First-principles data

We ran PBE on ordered Sc₀.₅In₀.₅N (space group R3̄m, rhombohedral) (-1.2% uniaxial strain along [1-100]) and found that its volume is 12.2 Å³ per atom.
We ran rigid-ion Morse (force field) on BaTiO3 (space group Amm2) (-2% biaxial strain in the (001) plane) (remark: doubtful) and found that its volume is 12.5 Å³ per atom. Measurements on unstrained BaTiO3 (Amm2) find a volume of 12.85 Å³/atom (diffraction).
We ran PBE on Ti₄C₃N (space group Pm3̄m, cubic) and found that its volume is 10.0 Å³ per atom.
When MoN (space group P6₃/mmc, hexagonal) (+0.8% uniaxial strain along [0001]) is calculated with SevenNet-0 (machine-learned potential), the volume is 10.3 Å³ per atom. When unstrained MoN (P63mc) is measured, the volume is 10.01 Å³/atom (diffraction).